Calculated properties

crystal	symmetry	case	theory	result	experiment
AlScMgO₄	R3m	temperature: 300	HSE06	lattice thermal conductivity in its best direction at 300 K by the Boltzmann equation in HSE06 27.13 W/(m K); mean lattice thermal conductivity with one isotope of each element at 300 K by the Boltzmann equation in HSE06 24.73 W/(m K); share of the heat-carrying phonons' scattering that is by four-phonon collisions at 300 K by the Boltzmann equation in HSE06 4.9 %; free path beyond which half of the heat is carried at 300 K by the Boltzmann equation in HSE06 76.2 nm; lattice thermal conductivity along a at 300 K by the Boltzmann equation in HSE06 27.13 W/(m K); lattice thermal conductivity along b at 300 K by the Boltzmann equation in HSE06 27.13 W/(m K)	AlScMgO4 (R-3m): thermal conductivity = 4.2 W/(m K) (295 K, laser flash)
RuNi₃Si₂	Pmc2₁	-	isotropic Eliashberg theory in r2SCAN	superconducting temperature by isotropic Eliashberg theory 0.0 K	-
ordered ZnSe₀.₇₅S₀.₂₅	P4̄3m	-	r2SCAN+rVV10	volume 21.6 Å³ per atom	-
DyFe2Al	P-3m1	-	r2SCAN+DMFT at 600 K with a fixed double counting, paramagnetic, from the conductivity under 0.5 eV	plasma energy of the conductivity under 0.5 eV by DMFT 3.85 eV	-
cristobalite-type boron phosphate	-	gap: HSE06, wavelength: 589, thickness: 500	r2SCAN with independent particles and HSE06's gap	spread of the onset of absorption between polarisations 0.01 eV; absorption coefficient at 589 nm 0.00 per μm; limiting solar efficiency of a film 500 nm thick 0.0 %; electronic permittivity by independent particles 2.51; Abbe number 104.5	electronic permittivity = 2.7 (tetragonal I-4, single crystal, in the basal plane, 300 K, FTIR reflectivity)
Sn₂CuAs₃	Cc	-	r2SCAN	bulk modulus 63 GPa	-
HgAg₂GeSe₄	I4̄2m	-	HSE06	calculated band gap 0.49 eV	-
AlCaGeH	P6₃mc	-	r2SCAN with the gap of HSE06, with independent particles	film's extinction coefficient k at 193 nm 2.17; film's refractive index n at 193 nm 1.24	-
AgDySi	P6̄2m	-	r2SCAN	lowest plasma frequency of any direction 1.12 eV; highest plasma frequency of any direction 1.88 eV; plasma frequency along a 1.12 eV; plasma frequency along b 1.12 eV; plasma frequency along c 1.88 eV; root-mean-square Fermi velocity 3.45 10⁵ m/s	-
ZrMo7	Im-3m	-	r2SCAN	density 9.77 g/cm³; energy above competing phases 52 meV/atom; cohesive energy 5.63 eV/atom; states at Fermi level 0.50 per eV per atom	-
ZrBr	R-3m	(0001) surface	r2SCAN+D4	work function 3.43 eV	-
V₄CaO₉	P4/n	-	r2SCAN+U with the gap of HSE06, with independent particles	film's extinction coefficient k at 193 nm 0.19; film's refractive index n at 193 nm 2.75	-
SnHgNa₂S₄	I4̄	-	HSEsol	volume 26.3 Å³ per atom	-
Rb₃TeSe₂	P6̄2m	-	G0W0@r2SCAN, with spin-orbit coupling where it matters, at 300 K	density-of-states mass of the electrons by G0W0 3.03 mₑ	-
alpha-Ga₄GeO₈	-	-	HSE06	lattice thermal conductivity along a at 300 K by the Boltzmann equation in HSE06 9.32 W/(m K); lattice thermal conductivity along b at 300 K by the Boltzmann equation in HSE06 22.12 W/(m K); lattice thermal conductivity along c at 300 K by the Boltzmann equation in HSE06 12.62 W/(m K); free path beyond which half of the heat is carried at 300 K by the Boltzmann equation in HSE06 55.9 nm; mean lattice thermal conductivity with one isotope of each element at 300 K by the Boltzmann equation in HSE06 15.08 W/(m K); share of the heat-carrying phonons' scattering that is by four-phonon collisions at 300 K by the Boltzmann equation in HSE06 4.5 %	-
CrTiAs₂	Pmma	(101) surface plane	r2SCAN	surface energy 1.16 J/m²	-
SnMg₂SiP₄	I4̄	-	r2SCAN+rVV10	formation energy -0.46 eV per atom	-
Au₂PdHf	Pmmn	(100) surface plane	r2SCAN	work function 4.68 eV	-
Cd₇Pt₄Sr₃	Immm	(010) surface plane	r2SCAN	work function 3.58 eV	-
Fe7Co	R-3m	(11-20) surface	r2SCAN	work function 4.90 eV	-
trirutile magnesium antimonate	-	gap: HSE06, wavelength: 589, thickness: 500	r2SCAN with independent particles and HSE06's gap, at long wavelengths	long-wave refractive index by independent particles 1.89; long-wave birefringence by independent particles 0.081	refractive index = 1.885 (bystromite, at 589 nm)
Zn5Se4S	I-4	-	r2SCAN	formation energy -0.87 eV per atom	-
Al₂Te₂Se	Cc	-	r2SCAN+rVV10	shear modulus 20 GPa; Young's modulus 48 GPa	-
Sc4NiRh	I422	-	r2SCAN	formation energy -0.49 eV per atom	-